Computed values

Formula  Symmetry  Case  Method  Result  lab value
trigonal Al2 C2 V3 W1  P3m1  Mo-for-vanadium substitution (Mo_V) (site 3 of 3), site fraction 1/12  vdW-DF  density of states within about 0.4 eV of the Fermi energy 0.583 states/eV per atom  -
γ′-Ni3Al  Pm-3m  -  HSEsol  density of states within about 0.4 eV of the Fermi energy 0.246 states/eV per atom; DOS spin polarization near EF -5.62 %; highest spin moment of any atom 0.501 Bohr magnetons  ordered moment 0.075 μB (cubic Cu3Au type (L1_2), for Ni, magnetisation)
rhombohedral Ga1 Nb2 Zn3  R3̄m  Zr-for-Nb substitution (ZrNb), site fraction 1/8  rVV10  density of states within about 0.4 eV of the Fermi energy 0.503 states/eV per atom  -
CaYPt2  P4/mmm  neutral Pt-on-Ca antisite, 32-atom cell  r²SCAN  density of states within about 0.4 eV of the Fermi energy 0.364 states/eV per atom  -
MoReSn2S8  P1  In substituting for Sn (site 1 of 2), 1 in 6  rVV10  density of states within about 0.4 eV of the Fermi energy 0.413 states/eV per atom  -
orthorhombic Re1 S4 Se4 W3  Pmm2  neutral antisite Se on the W sublattice (SeW) (site 1 of 3), cell size N_atoms = 24  r²SCAN  density of states within about 0.4 eV of the Fermi energy 0.375 states/eV per atom; DOS spin polarization near EF 3.34 %; total spin magnetic moment of the cell 0.535 Bohr magnetons; highest spin moment of any atom 0.254 Bohr magnetons  -
orthorhombic Mo3 Nb2 Ti1  Cmm2  -  OFR2  density of states within about 0.4 eV of the Fermi energy 0.968 states/eV per atom  -
cubic Ni4 Pd1 Sc1  F4̄3m  neutral antisite Pd on the Ni sublattice (PdNi), cell size N_atoms = 24  HISS  density of states within about 0.4 eV of the Fermi energy 0.581 states/eV per atom  -
triclinic C12 Nb7 P2 Ta7 V7  P1  pair in the close arrangement  r²SCAN  density of states within about 0.4 eV of the Fermi energy 0.443 states/eV per atom  -
monoclinic As1 Co6 P5 Ta3  C2/m  pair in the close arrangement  GGA-PBEsol  density of states within about 0.4 eV of the Fermi energy 0.594 states/eV per atom; binding energy Eb of the defect pair (negative for attraction) -0.027 eV  -
Sr2Au4Ge3As  C222  Pb substituting for Ge (4-fold site), 1 in 9  HISS  density of states within about 0.4 eV of the Fermi energy 0.306 states/eV per atom  -
tetragonal Ag1 Pt3  I4/mmm  Mg-for-Ag substitution (MgAg), site fraction 1/8  r²SCAN  density of states within about 0.4 eV of the Fermi energy 0.999 states/eV per atom  -